{"formula": "Cu1 Dy1 Ge1", "sg": "#186", "xc": "BLYP", "E_f [eV per atom]": -0.6}
{"formula": "RhGa3", "sg": "P42/mnm", "case": "on the r2SCAN structure", "expt.": "formation enthalpy -179.6 kJ/mol, or -0.4654 eV/atom (powder, high-temperature direct synthesis calorimetry)", "xc": "RPA", "E_f [eV per atom]": -0.4}
{"formula": "La3 S4", "sg": "#220", "expt.": "formation enthalpy -401 kcal/mol (298 K)", "xc": "revPBE+D3", "E_f [eV per atom]": -2.3}
{"formula": "thiospinel CuRh₂S₄", "xc": "r2SCANh", "E_f [eV per atom]": -0.6}